According to DFT-PBEsol, the (10-10) 2H-gallium(III) antimonide surface (film 11.4 angstroms in thickness) has a computed E_g (direct) of 0.616 eV. Experiment gives GaSb (P63mc) a band gap of 0.84 eV (nanostructure, monochromated valence EELS onset). At the PET-OMAD-S (machine-learned potential) level, an aluminum substitutional on magnesium (site 3 of 3) in Cd1 Mg5 Te6 (C2) (1 of 15 replaced) shows a substitutional energy of 1.11 eV. According to AM05, a bismuth substitutional on selenium (site 1 of 4) in S1 Se1 W1 (P3m1) (1 of 12 replaced) (remark: doubtful: it includes the strain energy of another functional's geometry) has a substitutional energy of 2.42 eV. According to PET-OMat-S (machine-learned potential), EuGa4 (I4/mmm) has an atomic volume of 20.9 A^3/atom. Experiment gives it a volume of 20.94 Å³/atom (diffraction). At the DFT-PBE level, L11 PtPd shows a length of lattice vector a of 2.785 Å and a c lattice constant of 13.75 Å. According to hybrid DFT (HSE06), a (110) surface slab of BSb (boron antimonide) (approximately 8 Å thick, with N on the outermost Sb sites) (remark: doubtful: the step to a band edge, which was taken from another method's bands, may not hold here) has a work function Φ of 5.52 eV. At the DFT-PBE level, a neutral manganese-on-nickel antisite in C1b NiMnSb (simulation box of 24 atoms) (remark: doubtful) shows an average outward displacement of the defect's nearest neighbors of 0.011 Å and a greatest distance moved by any host atom of 0.029 Å. At the optB88-vdW level, the (010) ordered W0.6Mo0.4 surface (Fmmm) (film 6.7 angstroms in thickness) shows a near-Fermi-level density of states (DOS, window half-width ≈ 0.2 eV) of 0.868 states/eV per atom. At the rigid-ion Morse (force field) level, Al1 O4 Sc1 Zn1 (Imma) shows a shear modulus (VRH average) of 82.68 GPa and a VRH-averaged elastic modulus E of 217.0 GPa. According to DFT-PBEsol, a (0001) film of GeO2 (about 10 Å thick, with S for the outermost O) has a valence band maximum below the vacuum level of 5.46 eV. At the RPBE level, the (010) Al1 In2 P3 surface (Imm2) (film 12.2 angstroms in thickness) shows a valence band maximum below the vacuum level of 5.23 eV. According to DFT (LDA), AgGaO2 (P3m1) has a formation energy of -1.14 eV atom⁻¹. At the r2SCAN+rVV10+SOC level, a nanosheet of B2 C1 Te1 (R3m) (layer count 1) (remark: doubtful) shows a work function Φ of 3.89 eV. According to PET-OMat-S (machine-learned potential), a neutral Se vacancy (site 6 of 7) in W3MoSe7Te (P3m1) (36-atom cell, from the pure elements) (remark: doubtful: it includes the strain energy of another functional's geometry) has an E_f of 2.88 eV. According to PBE+D3(BJ), a nanosheet of S4 Se2 W3 (Cm) (3-layer-thick film) (remark: doubtful) has a valence band maximum below the vacuum level of 4.19 eV. According to DFT-PBEsol, the (010) ordered Ga0.2Al0.8As surface (Cm) (film 4.0 angstroms in thickness) has an electron affinity χ of 3.80 eV.